First-principles data

1. trigonal tin dioxide (SnO2) in P-3m1, no. 164: r²SCAN+D3(BJ) formation enthalpy -1.70 eV atom⁻¹; vs experimental value: SnO2 (tetragonal, P42/mnm): formation enthalpy = -580.7 kJ/mol, or -2.006 eV/atom (298 K)
2. PbGa5P4 in R3m: r²SCAN+rVV10 density of states N(E) averaged over approximately EF ± 0.2 eV 0.088 states/eV per atom
3. cubic cesium thallium trichloride in Fm-3m, no. 225, uniaxial strain ε = +3% along [111]: LDA (remark: doubtful) shortest Cs–neighbor distance in the first coordination shell 3.714 Å, maximum first-shell Cs–neighbour separation r_max 4.062 Å
4. PbCdF4 in P4/mmm, +3% uniaxial strain along [110], other dimensions held: HSE06@PBE calculated energy band gap 4.32 eV
5. orthorhombic NbMoN2 in Pmm2, no. 25, biaxially strained by -3.6% in the (001) plane: optB88-vdW average volume per atom 10.2 Å³ per atom
6. hexagonal TiSiC2 in P6_3mc, no. 186: PBEsol formation enthalpy -0.09 eV atom⁻¹
7. C15 HfZn2 in Fd-3m, no. 227: revPBE compression modulus 105 GPa
8. monoclinic Ta3SbO10 in Pm, no. 6: TPSS harmonic average of the effective mass of holes over crystal directions 2.342 m_e
9. L12 FePt3 in Pm-3m, no. 221: EAM (force field) (remark: not the ground state) average volume per atom 13.9 Å³ per atom; vs experimental value: volume = 14.42 Å³/atom (diffraction)
10. cubic tantalum (Ta) in Im-3m, no. 229: LDA average Fermi velocity 6.329 10⁵ m/s, Hill shear modulus 64.62 GPa, E_VRH 176.4 GPa, C44 67.95 GPa; vs experimental value: shear modulus = 69.2 GPa (bcc, polycrystal, 298 K), Young's modulus = 190 GPa, C44 = 82.6 GPa (single crystal)
11. monoclinic ZnSiS3 in Cc, no. 9, uniaxial strain ε = +3% along [001]: PBEsol unit-cell parameter a 6.215 Å, unit-cell parameter b 10.95 Å, length of lattice vector c 6.238 Å, mass per unit volume 3.062 g cm⁻³, ⟨dNN⟩ 2.140 Å, shortest S–neighbor distance in the first coordination shell 2.049 Å
12. Cu3Au-type Pt3Sn, -2.25% (110) biaxial strain, out-of-plane dimension fixed: PET-OMAD-S (machine-learned potential) strain energy 24.25 meV atom⁻¹, avg. in-plane stress (+ = tension) -11.49 GPa
13. tetragonal K2TaNbO6 in P4/mmm, no. 123: LDA (remark: without LO-TO splitting) highest Γ-point phonon frequency 863 cm^-1
14. tetragonal HfZrN2 in P4/mmm, no. 123, biaxially strained by +1.6% in the (001) plane: PBEsol out-of-plane strain ε⊥ for the (001) orientation -0.684 %
15. rhombohedral Mg2SnSiO6 in R3, no. 146, biaxially strained by +1.5% in the (0001) plane: r2SCAN (remark: doubtful) harmonic average of the effective mass of holes over crystal directions 2.373 m_e
16. tetragonal thallium gallium telluride (TlGaTe2) in I4/mcm, no. 140: PET-OMAD-S (machine-learned potential) average volume per atom 29.4 Å³ per atom; vs experimental value: volume = 30.48 Å³/atom (diffraction)